| Formula | Space group | System | measured | Theory | V/N [Å^3/atom] |
|---|---|---|---|---|---|
| AsCaNNi | P4/nmm | - | - | r2SCAN meta-GGA | 14.8 |
| Ga3Mg5Sr2 | Amm2 | - | - | PET-MAD-S 1.6 (machine-learned potential) | 25.4 |
| AgAu3Nb | Cm | - | - | DFT (PBEsol) | 16.9 |
| R-niobium(V) oxide | - | - | volume = 14.64 Å³/atom (diffraction) | PET-OMAD-S+D3(BJ) (machine-learned potential) | 13.8 |
| GaRuZn | Cmcm | - | - | WC | 13.8 |
| CuHg2InSe4 | I-4 | ε_biax = +0.5% in the (001) plane | - | r2SCAN meta-GGA | 27.0 |
| Hg4SSe2Te | R3m | - | - | DFT (PBEsol) | 29.3 |
| Br2Cl4Rb2Ti | I4/mmm | ε_biax = +1.6% in the (001) plane | - | SCAN0 | 29.3 |